Calculated properties

According to PET-OMat-S (machine-learned potential), NaLaVO4 (space group I4mm) has a compression modulus of 122 GPa. At the vdW-DF-cx level, rock-salt SnTe (remark: doubtful: the cell's symmetry or starting geometry may have kept it from a lower structure) shows a compression modulus of 42 GPa. In experiments on it, the bulk modulus is 37.8 GPa (isotropic average of measured elastic constants). According to r²SCAN, Ni2AgSn (space group Fm-3m) has a compression modulus of 151 GPa. According to LDA, NbAs (space group I4_1md) (at the lattice parameters of NbP) has a compression modulus of 281 GPa. When NbAs (tetragonal, I41md) is measured, the bulk modulus is 180 GPa (high-pressure XRD). At the SevenNet-l3i5 (machine-learned potential) level, CdCoO2 (space group P-4m2) (remark: not the ground state) shows a compression modulus of 94 GPa. According to PET-MAD-S 1.6 (machine-learned potential), Sn2Bi2Te5 (space group Cm) has a compression modulus of 29 GPa. According to GGA-PBE, pyrite-type PtP2 (space group Pa-3) has a compression modulus of 176 GPa. At the PET-OMat-S (machine-learned potential) level, CdCu3O4 (space group Pm-3m) shows a compression modulus of 157 GPa. According to optB88-vdW, ordered AlAs0.5Sb0.5 (space group R3m) has a compression modulus of 56 GPa. At the MACE-MPA-0 (machine-learned potential) level, GaSn11 (space group Cm) shows a compression modulus of 45 GPa. At the GGA-PBEsol level, Na2YS2F (space group Cmmm) (at the lattice parameters of Na2YSe2F) shows a compression modulus of 35 GPa. At the MACE-MPA-0 (machine-learned potential) level, Fe3Co4Pt5 (space group Pmmm) shows a compression modulus of 214 GPa.